GGA-PBEsol run on Fe7O8 in R-3m, -4.5% uniaxial deformation along [0001] finished: volume = 10 Å^3/atom
GGA-PBEsol run on NbSiC2 in Pm, under biaxial strain of +2.4% in the (001) plane finished: volume = 12 Å^3/atom
MACE-MPA-0 (machine-learned potential) run on Hf3SrBa2O9 in Cmmm finished: volume = 15 Å^3/atom
PET-OMAD-S (machine-learned potential) run on VTi2C3 in Immm, under biaxial strain of -0.5% in the (100) plane finished: volume = 9 Å^3/atom
GGA-PBE run on TaNbTe5 in Pm, at 4 GPa finished: volume = 33 Å^3/atom
GGA-PBEsol run on rock-salt hafnium carbide in Fm-3m finished: volume = 12 Å^3/atom
non-SCC DFTB (tight binding) run on 4H-silicon carbide, under biaxial strain of +0.75% in the (0001) plane finished: volume = 11 Å^3/atom [lab value: unstrained SiC (R3m): volume = 10.33 Å³/atom (diffraction)]
r²SCAN run on zinc-blende indium antimonide finished: volume = 35 Å^3/atom [lab value: volume = 33.85 Å³/atom (diffraction)]
PET-OMat-S+D3(BJ) (machine-learned potential) run on ordered W0.75Mo0.25S2 in Imm2 finished: volume = 18 Å^3/atom
GGA-PBEsol run on Si2GeO6 in C222, at p = 10 GPa finished: volume = 13 Å^3/atom
EAM (force field) run on B33 NiZr (remark: doubtful: it relaxed to a cell whose proportions differ from the given one's by over 8%) finished: volume = 16 Å^3/atom [lab value: volume = 16.65 Å³/atom (diffraction)]
GGA-PBE run on AuCoSi2As2 in R3m finished: volume = 17 Å^3/atom